At the PBE level, iron digermanide [Fmmm] (-1% biaxial strain in the (001) plane) shows a density of states within about 0.4 eV of the Fermi level of 0.480 states/eV per atom and a largest spin moment on one atom of 1.250 μB. Experiment gives unstrained FeGe2 (I4/mcm) an ordered moment of 1.2 μB (for Fe). At the r2SCAN level, Co3Ir2Si10 [R-3m] (-1.6% biaxial strain in the (010) plane) shows a density of states within about 0.4 eV of the Fermi level of 0.299 states/eV per atom, an energy relative to the unstrained cell of 6.910 meV/atom and a mean in-plane stress, positive in tension of -5.104 GPa. At the PBEsol level, TiRu2NbO8 [Cmmm] shows a density of states within about 0.4 eV of the Fermi level of 0.530 states/eV per atom, a spin polarisation near the Fermi level of -13.94 % and a largest spin moment on one atom of 0.505 μB. According to PBE+D3(BJ), Nb2MoReS8 [Pmm2] has a density of states within about 0.4 eV of the Fermi level of 0.246 states/eV per atom. According to PBE+D3, InAl11 [Amm2] has a density of states within about 0.4 eV of the Fermi level of 0.398 states/eV per atom. At the PBE level, SnSi5C4Ge2 [P3m1] (-1.5% uniaxial strain along [1-100]) shows a density of states within about 0.4 eV of the Fermi level of 0.177 states/eV per atom. At the PBE level, Ti6Co3Al7 [Pmm2] (+2.4% shear strain between [100] and [010]) shows a density of states within about 0.4 eV of the Fermi level of 0.916 states/eV per atom, a spin polarisation near the Fermi level of 1.44 %, a largest spin moment on one atom of 0.331 μB, an energy relative to the unstrained cell of 2.694 meV/atom and a shear stress of 2.431 GPa. At the r2SCAN+rVV10 level, ZrTiSn2S8 [P2/m] shows a density of states within about 0.4 eV of the Fermi level of 0.093 states/eV per atom.